formula	symmetry	method	result	experiment
chalcopyrite AgGaS2	I-42d	PBEsol	unit-cell edge length a 5.654 angstrom; lattice parameter c 10.505 angstrom	a = 5.754, c = 10.295 Å (diffraction)
Ag2Mo2O7	P-1	HSEsol	unit-cell edge length a 5.989 angstrom; b 7.565 angstrom; lattice parameter c 7.610 angstrom; unit cell angle ∠(b, c) 111.80 °; ∠(a, c) 92.94 °; interaxial angle gamma 111.67 °	a = 6.091, b = 7.459, c = 7.667 Å (single crystal, 150 K, single-crystal XRD, on the paper's own axes)
ErPdSb	No. 216	r2SCAN+rVV10	unit-cell edge length a 6.490 angstrom	a = 6.472 Å (single crystal, single-crystal X-ray diffraction)
jeppeite (K2Ti6O13)	-	HSE06	unit-cell edge length a 15.650 angstrom; b 3.777 angstrom; lattice parameter c 9.111 angstrom; ∠(a, c) 100.10 °	-
Ba9SrTi10O30	No. 75	revPBE+D3	unit-cell edge length a 8.874 angstrom; lattice parameter c 8.152 angstrom	-
NdAlGe	No. 109	PBE	unit-cell edge length a 4.272 angstrom; lattice parameter c 14.767 angstrom	a = 4.224, c = 14.624 Å (tetragonal LaPtSi type, 4.8 K, single crystal neutron diffraction)
orthorhombic I	No. 64	optB86b-vdW	unit-cell edge length a 7.321 angstrom; b 4.515 angstrom; lattice parameter c 9.687 angstrom	a = 4.78, c = 9.77 Å (on the paper's own axes)
Tl3PS4	No. 62	vdW-DF-cx	unit-cell edge length a 8.716 angstrom; b 10.675 angstrom; lattice parameter c 8.961 angstrom	a = 8.733, b = 10.849, c = 8.959 Å (diffraction, on the paper's own axes)